DFT results

Calculations on LiHg (Pm-3m) (on the lattice of LiAg) with DFT (PBEsol) yield a N(E) within ~0.2 eV of EF of 0.259 states/eV per atom and an avg. Fermi velocity vF of 13.35 10⁵ m/s.
Calculations on 2H-ZnS (+3% biaxial strain in the (0001) plane) with DFT (PBEsol) (remark: doubtful) yield a κ_lat ⊥ c at 300 K of 28.89 W/mK and a mean phonon thermal conductivity κph at 300 K, excluding phonon-isotope scattering of 30.88 W/mK. In experiments on unstrained ZnS (wurtzite, P63mc), the thermal conductivity is 27 W/(m K) (in the basal plane).
With r2SCAN+D3(BJ), we obtain for cassiterite (SnO2) a cell volume per atom of 12.1 Å3/atom. In the lab, SnO2 (P42/mnm) shows a volume of 11.91 Å³/atom (diffraction).
With PET-OMat-S (machine-learned potential), we obtain for NbMoN2 (Pmm2) a lowest zone-centre optic mode frequency (negative when imaginary) of 188.8 cm^-1.
With r2SCAN+rVV10, we obtain for NbRuGe2 (I-4m2) (remark: doubtful: it includes the strain energy of another functional's geometry) a heat of formation of -0.06 eV/atom.
With PET-OMat-S (machine-learned potential), we obtain for V (Im-3m) (at 16 GPa) a cell volume per atom of 12.4 Å3/atom. As measured, V (Im-3m) at ambient pressure has a volume of 13.86 Å³/atom (diffraction).
With DFT-LDA, we obtain for Au (Fm-3m) a cell volume per atom of 16.9 Å3/atom. Measurements on it find a volume of 16.88 Å³/atom (293 K, diffraction).
Calculations on InGaN2 (P-4m2) with PBEsol on HSE06 bands + SOC yield an electron mobility (directional average, 300 K) of 2921 cm2/V·s, a basal-plane component of the electron mobility tensor at 300 K of 3017 cm2/V·s, a 300 K electron mobility along the crystallographic c-axis of 2730 cm2/V·s, a mean mobility of electrons parallel to the strained plane at T = 300 K of 2873 cm2/V·s, an electron mobility μ⊥ (perpendicular to the strained plane, T = 300 K) of 3017 cm2/V·s and a μp at 300 K (isotropic average) of 119.8 cm2/V·s.
With DFT (PBE), we obtain for hexagonal NbB2 (+2% uniaxial strain along [11-20]) a lowest zone-centre optic mode frequency (negative when imaginary) of 392.2 cm^-1.
Calculations on MgO (Fm-3m) (+3% shear strain between [001] and [110]) with DFT (PBEsol) yield a mean distance to the closest neighbouring atom of 2.108 Å, a minimum first-shell coordination distance d_min of O of 2.108 Å and a maximum first-shell O–neighbour separation r_max of 2.108 Å.
With DFT (PBE), we obtain for Pt2Cu (P-3m1) a N(E) within ~0.2 eV of EF of 0.978 states/eV per atom and an avg. Fermi velocity vF of 4.630 10⁵ m/s.
Calculations on Ta3NbC4 (I4/mmm) with PET-OMAD-S (machine-learned potential) yield a VRH shear modulus G of 149.0 GPa, an E_Hill of 383.2 GPa, a single-crystal elastic constant C11 of 632.2 GPa, a single-crystal elastic constant C12 of 133.0 GPa, a single-crystal elastic constant C13 of 131.2 GPa and a single-crystal elastic constant C33 of 631.8 GPa.
With DFT (PBEsol), we obtain for WSiC2 (P3m1) a heat of formation of 0.29 eV/atom.
Calculations on NaNCO (R3m) (+2.4% biaxial strain in the (0001) plane, other dimensions held) with MACE-MPA-0 (machine-learned potential) yield a strain energy of 2.311 meV per atom and a direction-averaged in-plane stress σip (positive for tension) of 0.976 GPa.
Calculations on BaMg2Bi2 (P-3m1) with DFT (PBEsol) yield a calculated band gap of 0.58 eV.
With PET-OMat-S (machine-learned potential), we obtain for TiAl3-type NbGa3 (+1.5% biaxial strain in the (001) plane) a strain energy of 7.125 meV per atom and a direction-averaged in-plane stress σip (positive for tension) of 4.490 GPa.
With PBEsol on HSE06 bands + SOC, we obtain for AlBP2 (P-4m2) (+2% uniaxial strain along [100]) (remark: doubtful) an electron mobility (directional average, 300 K) of 322.4 cm2/V·s, a μn (∥ stress, 300 K) of 646.9 cm2/V·s, a mean electron mobility transverse to the applied stress at 300 K of 160.2 cm2/V·s, a μp at 300 K (isotropic average) of 474.2 cm2/V·s, a μp (∥ stress, 300 K) of 60.12 cm2/V·s and an average hole mobility perpendicular to the stress at 300 K of 681.2 cm2/V·s.
With PET-OMAD-S (machine-learned potential), we obtain for RuAgCu2 (P3m1) a single-crystal elastic constant C44 of 46.06 GPa, a ν_VRH of 0.365, a speed of sound (longitudinal, polycrystalline) of 4.814 km/s, a transverse sound velocity vt of the polycrystalline aggregate of 2.222 km/s and an elastic Debye temperature θD of 314.2 K.
Calculations on TiAgIn2 (P3m1) with optB88-vdW yield a N(E) within ~0.2 eV of EF of 0.738 states/eV per atom and an avg. Fermi velocity vF of 2.686 10⁵ m/s.
With PET-OMAD-S (machine-learned potential), we obtain for TiAl3-type InPd3 (I4/mmm) a cell volume per atom of 15.6 Å3/atom.
With DFT (PBEsol), we obtain for Al3Ag (P4/mmm) (on the lattice of Ru3Ag) an elastic Debye temperature θD of 481.7 K.
Calculations on InAlP2 (P3m1) with GW (G0W0 from PBE) yield a calculated band gap of 2.15 eV. Measurements on Al0.5In0.5P (alloy, F-43m) find a smallest direct gap of 2.69 eV (film, 5 K).
Calculations on pyrite FeS2 (Pa-3) with DFT (PBEsol) (remark: without LO-TO splitting) yield a top zone-centre optical mode of 441 cm^-1. As measured, FeS2 (Pa-3) has a highest zone-centre phonon of 430 cm⁻¹ (pyrite, cubic, single crystal, 300 K, micro-Raman).
Calculations on matlockite-type BaFI with DFT (PBEsol) yield an electron effective mass m* of 0.47 m₀.
Calculations on fluorite CdF2 (Fm-3m) (+1.5% biaxial strain in the (001) plane) with hybrid DFT (HSE06) yield a calculated band gap of 5.12 eV. Experiment gives unstrained CdF2 (Fm-3m) a band gap of 8.0 eV (approximate).
With DFT (PBEsol), we obtain for delafossite CuAlO2 (R-3m) a calculated smallest valence-to-conduction band gap at the same k-point of 2.559 eV.
With DFT (PBEsol), we obtain for TiVC2 (P-4m2) a single-crystal elastic constant C13 of 161.7 GPa, a single-crystal elastic constant C33 of 271.4 GPa, a single-crystal elastic constant C44 of 66.18 GPa, a ν_VRH of 0.359, a speed of sound (longitudinal, polycrystalline) of 8.091 km/s and a transverse sound velocity vt of the polycrystalline aggregate of 3.797 km/s.
With DFT (PBEsol), we obtain for LiPdIn2 (Fm-3m) a single-crystal elastic constant C44 of 59.00 GPa, a ν_VRH of 0.327, a speed of sound (longitudinal, polycrystalline) of 3.908 km/s, a transverse sound velocity vt of the polycrystalline aggregate of 1.979 km/s and an elastic Debye temperature θD of 255.5 K.
With DFT (r2SCAN), we obtain for D022 TiAl3 (I4/mmm) (at 3 GPa) a N(E) within ~0.2 eV of EF of 0.396 states/eV per atom and an avg. Fermi velocity vF of 5.044 10⁵ m/s.
Calculations on TiNbCN (P4/mmm) with MACE-MPA-0 (machine-learned potential) yield a cell volume per atom of 10.5 Å3/atom.
Calculations on B1 CaSe with PBE0 yield a calculated band gap of 3.67 eV. Experimentally, CaSe (Fm-3m) has a band gap of 3.85 eV.
With DFT (PBEsol), we obtain for hexagonal GaP a calculated smallest valence-to-conduction band gap at the same k-point of 1.289 eV. In the lab, GaP (P63mc) shows a band gap of 2.19 eV (nanostructure, film, 10 K, photoluminescence excitation).